{"compound": "Cu3SbSe4", "space_group": "R3m, rhombohedral", "method": "GGA-PBE", "volume [Å³/atom]": 23, "measured": "Cu3SbSe4 (I-42m): volume 22.59 Å³/atom (diffraction)"}